First-principles data

According to r²SCAN+U, FeTlO3 (R3c) has an E_form of -1.25 eV atom⁻¹. According to PBEsol+DMFT at 600 K with a fixed double counting, paramagnetic, Nb2CrN3 (P-62m) has a charge gap of the paramagnetic DMFT solution of 0.0 eV, a DMFT quasiparticle mass enhancement m*/mb of 3.67, an electronic specific heat coefficient γ per formula unit from dynamical mean-field theory of 46.3 mJ/(mol K²), a maximum DMFT instantaneous local moment √⟨m_z²⟩ of 2.38 Bohr magnetons and a largest PM-state long-lived site magnetic moment along one axis calculated with DMFT of 1.50 Bohr magnetons. According to DFT (r2SCAN), MnHf2TaN5 (Cm) has a ρ of 9.53 g/cm3, a formation energy ΔEcp relative to the most competing phases of 42 meV/atom and a cohesion energy of 6.73 eV atom⁻¹. According to DFT (r2SCAN), Li3MoO5H (P-1) has a volume per atom of 9.1 Å³ per atom. At the r²SCAN+rVV10 level, Bi2B9S9 (P2/m) shows an E_form of -0.43 eV atom⁻¹. At the r²SCAN+rVV10 level, Hf2TeO6 (P2_1/c) shows an E_form of -2.92 eV atom⁻¹. At the DFT (r2SCAN) level, a (010)-oriented ScSbO4 surface (Cmmm) shows an ionization energy of 7.72 eV. According to DFT (r2SCAN), MoCu2O3 (P2_1) has a ρ of 5.85 g/cm3, a formation energy ΔEcp relative to the most competing phases of 51 meV/atom, a cohesion energy of 4.99 eV atom⁻¹ and a DOS at the Fermi level of 0.18 per eV per atom. At the DFT (r2SCAN) level, Ni2RhIn3 (Cmmm) shows a shear modulus G of 55 GPa and a modulus of elasticity in tension of 143 GPa. According to DFT (r2SCAN), Mo8Ba8O23 (P4/mmm) (remark: the magnetic order is undecided) has a highest magnetic moment on any atom of 0.91 Bohr magnetons, a Js of 0.00 T and a Fermi-level spin polarization magnitude of 0.00 %. According to DFT (r2SCAN), Mn2CrGeC (Cmcm) has a shear modulus G of 83 GPa and a modulus of elasticity in tension of 206 GPa. At the DFT (r2SCAN) level, Ba2GeO3 (Pm) shows a ρ of 5.55 g/cm3, a formation energy ΔEcp relative to the most competing phases of 86 meV/atom and a cohesion energy of 5.19 eV atom⁻¹. At the r²SCAN+rVV10 level, Na2TeI6 (Fddd) shows a calculated energy gap of 1.95 eV. According to r²SCAN+rVV10, cinnabar-type HgSe (P3_221) has a volume per atom of 26.1 Å³ per atom. Experiment gives HgSe (F-43m) a volume of 27.98 Å³/atom (diffraction). According to DFT (r2SCAN), a (01-13)-oriented CaMg8TcC10N20 surface (P-3m1) has a surface energy σ of 0.64 J/m^2. At the DFT (r2SCAN) level, a (010)-oriented Cu2Rb3O5 surface (Cmcm) shows an ionization energy of 4.04 eV. According to DFT (r2SCAN), ZrGa2O3 (P2_1/c) has a total magnetic moment per atom of 0.00 μ_B/atom. At the r²SCAN+DMFT at 600 K with a fixed double counting, paramagnetic level, CuCo2Ti8C8 (I4/mmm) (double counting: fixed, bands: r2scan, kelvin: 600) shows a charge gap of the paramagnetic DMFT solution of 0.0 eV. At the the free ion's multiplets level, Cs3Eu2F9 (P-3m1) shows an effective magnetic moment of the free f ion at room temperature of 3.1 Bohr magnetons. At the DFT (r2SCAN) level, CaSeO4 (Cmce) shows a shear modulus G of 31 GPa and a modulus of elasticity in tension of 80 GPa. According to r²SCAN+rVV10, Fe2Mn2Cd3Li5Rb7Se14 (F222) has a volume per atom of 26.0 Å³ per atom. At the r²SCAN+rVV10 level, ZrWMoO7 (P-1) shows a ρ of 6.71 g/cm3, a formation energy ΔEcp relative to the most competing phases of 61 meV/atom, a cohesion energy of 6.69 eV atom⁻¹ and a DOS at the Fermi level of 0.06 per eV per atom. At the r²SCAN+U level, FeNiFr2O4 (P2_1/m) shows a shear modulus G of 28 GPa and a modulus of elasticity in tension of 73 GPa. At the DFT (r2SCAN) level, Ag2OF (P2_1/c) shows a ρ of 7.40 g/cm3, a formation energy ΔEcp relative to the most competing phases of 21 meV/atom and a cohesion energy of 3.00 eV atom⁻¹.